DFT results

At the r2SCAN+U level, BaMoOF4 in Pbcm (remark: without LO-TO splitting) shows a maximum zone-center phonon frequency (no LO-TO splitting) of 688 cm⁻¹. At the r2SCAN level, the magnesium zinc sulfide MgZnS$_{2}$ in P$\bar{4}$m2 (remark: without LO-TO splitting) shows a maximum zone-center phonon frequency (no LO-TO splitting) of 351 cm⁻¹. At the r2SCAN+rVV10 level, the potassium silver bromide KAgBr$_{3}$ in R$\bar{3}$c (remark: has imaginary modes; without LO-TO splitting) shows a maximum zone-center phonon frequency (no LO-TO splitting) of 195 cm⁻¹. At the r2SCAN+U level, the nickel hafnium tin oxide Ni$_{2}$HfSnO$_{6}$ in R3 (remark: without LO-TO splitting) shows a maximum zone-center phonon frequency (no LO-TO splitting) of 725 cm⁻¹. According to r2SCAN+U, BaCo2(PO4)2 in R-3 (remark: without LO-TO splitting) has a maximum zone-center phonon frequency (no LO-TO splitting) of 1166 cm⁻¹. According to r2SCAN+rVV10, cubic K2TeCl6 in Fm-3m (remark: has imaginary modes; without LO-TO splitting) has a maximum zone-center phonon frequency (no LO-TO splitting) of 306 cm⁻¹. When K2TeCl6 (phase not stated) is measured, the highest zone-centre phonon is 301 cm⁻¹ (Raman-active A1g Te-Cl stretch, IR and Raman). According to r2SCAN+rVV10, C2H3MnN9O in P21/c (remark: without LO-TO splitting) has a maximum zone-center phonon frequency (no LO-TO splitting) of 3350 cm⁻¹. At the r2SCAN+U level, the lanthanum zinc vanadium oxide La$_{2}$ZnVO$_{6}$ in P2$_{1}$/c (remark: without LO-TO splitting) shows a maximum zone-center phonon frequency (no LO-TO splitting) of 703 cm⁻¹. At the r2SCAN level, Y$_{2}$MoSiO$_{8}$ in I$\bar{4}$ (remark: without LO-TO splitting) shows a maximum zone-center phonon frequency (no LO-TO splitting) of 896 cm⁻¹. According to r2SCAN, intermetallic Sc$_{2}$Zr$_{3}$Fe$_{2}$ in C2/m (remark: without LO-TO splitting) has a maximum zone-center phonon frequency (no LO-TO splitting) of 228 cm⁻¹. At the r2SCAN level, the calcium manganese germanide CaMnGe in P4/nmm (remark: without LO-TO splitting) shows a maximum zone-center phonon frequency (no LO-TO splitting) of 234 cm⁻¹. At the r2SCAN level, Th$_{2}$O(PO$_{4}$)$_{2}$ in Cmce (remark: without LO-TO splitting) shows a maximum zone-center phonon frequency (no LO-TO splitting) of 1224 cm⁻¹. According to r2SCAN, c-ZrO$_{2}$ (remark: without LO-TO splitting) has a maximum zone-center phonon frequency (no LO-TO splitting) of 574 cm⁻¹. As measured, ZrO2 (monoclinic, P21/c) has a highest zone-centre phonon of 753 cm⁻¹ (powder, Raman spectroscopy). At the r2SCAN+U level, FeP$_{2}$O$_{6}$ in C2/c (remark: has imaginary modes; without LO-TO splitting) shows a maximum zone-center phonon frequency (no LO-TO splitting) of 1321 cm⁻¹. At the r2SCAN level, CuMo$_{2}$SbO$_{8}$ in C2/c (remark: without LO-TO splitting) shows a maximum zone-center phonon frequency (no LO-TO splitting) of 880 cm⁻¹. According to r2SCAN, Ag2SnGeS4 in Pmn21 (remark: without LO-TO splitting) has a maximum zone-center phonon frequency (no LO-TO splitting) of 380 cm⁻¹.